Computed values

Co9AgCu2 (P-1), -1.5% biaxial strain in the (001) plane by DFT-HSE06 => theoretical band gap 0.00 eV
zinc arsenide (P-3m1), at the lattice parameters of Zn3Sb2 by WC => DOS near E_F (about ±0.2 eV) 0.266 states/eV per atom
C2H10BN (P2_1/c), external pressure of 1.5 GPa by B1WC => theoretical E_g (direct) 7.919 eV
AlAsIn3P2Sb (Ima2), +2% (001) biaxial strain by DFT-HSE06 => distance from Al to its farthest first-shell neighbor 2.648 Å, out-of-plane strain normal to (001) -2.107 %
hcp Cd (P63/mmc), at 4.5 GPa by optB88-vdW (remark: doubtful: the k-mesh, or the interpolation on it, may be too coarse) => volume 20.6 Å³ per atom; vs measured: Cd (P63/mmc) at ambient pressure: volume 21.59 Å³/atom (diffraction)
InLuTe3 (Cmc2_1) by rev-vdW-DF2 => volume 34.8 Å³ per atom
CdSeTeZn (P4/nmm) by DFT-PBEsol => ΔE_f -0.30 eV/atom
Cr2MoN4V (P-6m2) by DFT-PBEsol => theoretical band gap 0.00 eV
potassium oxopentachloromolybdate(V) (I4mm) by LAK => largest atomic spin magnetic moment 0.904 μB
AlBPSb (P-4m2) by DFT-HSE06 (remark: doubtful) => theoretical band gap 0.25 eV
C6H7FO3 (P1), external pressure of 4 GPa by DD-r2SCANH => theoretical band gap 9.03 eV
CsK2F3 (P-3m1) by DFT-HSE06 => bulk modulus 26 GPa